Computed values

| compound | symmetry | case | functional | remark | result | observed |
|---|---|---|---|---|---|---|
| HfSe2 | R-3m | - | RPA@r²SCAN | - | formation energy from the elements -1.5 eV/atom | - |
| Ta4ReTe10 | Cm | +1% biaxial strain in the (001) plane | r²SCAN+rVV10 | - | distance from Re to its farthest first-shell neighbor 2.731 Å; strain along the (001) plane normal -0.601 % | - |
| Fe2AlB2 MAB phase | - | spins up-up-down | PBEsol | doubtful | total energy with respect to the ferromagnetically initialised state 35.65 meV per Fe atom | - |
| TiCoNi2 | P4/mmm | - | PBEsol | - | N(E) within ~0.2 eV of EF 0.780 states/eV per atom; average Fermi velocity 2.069 10⁵ m/s; degree of spin polarisation around EF -55.45 %; largest single-site spin moment (m_max) 0.525 Bohr magnetons; magnetocrystalline anisotropy per atom (positive favours an easy axis over an easy plane) -0.001 meV per atom; magnetocrystalline anisotropy energy density (positive for an easy axis) -0.009 MJ/m³ | - |
| HgMgS2 | R3m, no. 160 | - | HSE06@PBE | - | computed direct gap Eg,dir 1.709 eV | - |
| C26H34N4 | P-1, no. 2 | at 3 GPa | PET-OMat-S+D3(BJ) (machine-learned potential) | - | V/N 7 Å³/atom | C26H34N4 (P-1) at ambient pressure: volume = 8.30 Å³/atom (173 K, diffraction) |
| Mn3FeV2Al2 | Fmmm, no. 69 | - | MACE-MPA-0 (machine-learned potential) | - | formation energy from the elements -0.3 eV/atom | - |
| Co2Ir2NiAg | Amm2, no. 38 | spins 120° spiral | LDA | - | largest single-site spin moment (m_max) 1.352 Bohr magnetons; relative energy vs. the run started with all spins parallel 58.75 meV per Co atom | - |